Simulation summary

Crystal	Space group	Case	Theory	Remark	Result	experiment
HgBiSb	C2/m	-	r²SCAN	-	volume per atom 32 Å^3/atom	-
RuZrWN2	No. 160	-	PBEsol+DMFT	-	largest persistent d-electron local moment in the paramagnet 0.102 Bohr magnetons; highest instantaneous on-site magnetic moment of the d electrons 1.482 Bohr magnetons; effective mass enhancement 1.053	-
YAuOS	No. 67	in the unit cell of LaAuOS	GW (G0W0@HSE06)	-	calculated minimum direct energy gap 1.255 eV	-
Rh6AgCu	No. 12	-	GGA-PBEsol	without LO-TO splitting	highest Γ-point phonon frequency 249 cm-1	-
post-perovskite magnesium metagermanate	-	biaxial ε∥ = +0.5%, (001) plane	rigid-ion Morse (force field)	-	E_strain 0.611 meV per atom; average in-plane stress (tensile positive) 2.032 GPa	-
NbVMo4	No. 11	biaxial ε∥ = -1.2%, (001) plane	r²SCAN	-	a 2.700 angstrom; b-axis lattice constant 4.384 angstrom; c lattice constant 15.60 angstrom; ρ_calc 9.491 g/cm^3; average nearest-neighbor distance 2.676 angstrom; shortest center-to-vertex distance in the Nb coordination polyhedron 2.700 angstrom	-
K2GeI6	I4/m	-	LDA	-	calculated minimum direct energy gap 0.301 eV	-
tin monoselenide	No. 221	-	HSE	doubtful	mean carrier speed at the Fermi energy 7.998 10⁵ m/s	-
CdZrSi2O7	No. 5	-	HSE	-	calculated energy band gap 5.5 eV	-
Ru2Co3Pd2	No. 12	in the unit cell of Fe2Co3Pd2	r²SCAN	-	net magnetization 0.9 μB per atom	-
carbon dioxide	No. 167	at p = 1 GPa	LDA	-	volume per atom 12 Å^3/atom	CO2 (Pa-3) at ambient pressure: volume 14.82 Å³/atom (150 K, diffraction)
zincblende SiGe	No. 216	-	GFN1-xTB (tight binding)	-	estimated Vickers hardness (empirical correlation) 5.941 GPa; longitudinal sound velocity vl (polycrystalline) 5.971 km/s; polycrystalline transverse sound velocity 3.299 km/s; elastic Debye temperature θD 384.1 K	-
NaBaAgGeS4	No. 82	-	PET-OMat-S (machine-learned potential)	without LO-TO splitting	highest Γ-point phonon frequency 361 cm-1	-
Ti4S6SeTe	No. 156	-	rev-vdW-DF2	-	average DOS within approximately ±0.4 eV of the Fermi level 0.386 states/eV per atom	-
NaCuHgSiS4	No. 82	-	HSE	-	ρ_calc 4.234 g/cm^3; average nearest-neighbor distance 2.285 angstrom; a 5.553 angstrom; c lattice constant 11.28 angstrom; average of the 4 shortest interatomic distances from the Na site 2.653 angstrom	-
Hg2InAlCl4	No. 8	-	PET-OMat-S (machine-learned potential)	doubtful: it relaxed to a cell whose proportions differ from the given one's by over 8%	ΔHf -1.2 eV/atom	-